First-principles data

1. Br4 K2 Rb1 Tl1 (P2/m, #10), cell parameters taken from RbK₂TlCl₄: rSCAN computed lowest direct band-gap energy E<sub>dir</sub> 4.104 eV
2. rhombohedral Ba<sub>4</sub>N<sub>2</sub>FBr (R-3m): DFT-HSE06 computed lowest direct band-gap energy E<sub>dir</sub> 1.954 eV, orientationally averaged effective hole mass (harmonic average) 2.361 m0, Hill shear modulus 20.94 GPa, aggregate Young's modulus Y (VRH) 54.36 GPa, elastic constant C<sub>11</sub> 75.64 GPa, elastic constant C<sub>12</sub> 32.78 GPa
3. GaSiIO6 (P312): sX-LDA computed lowest direct band-gap energy E<sub>dir</sub> 2.268 eV
4. trigonal AgAlS<sub>2</sub> (P3m1), +1.5% biaxial strain in the (11-20) plane, other dimensions held: DD-RSH-CAM computed lowest direct band-gap energy E<sub>dir</sub> 2.998 eV; vs experiment: unstrained AgAlS2 (I-42d): band gap = 3.13 eV (single crystal, room-temperature gap)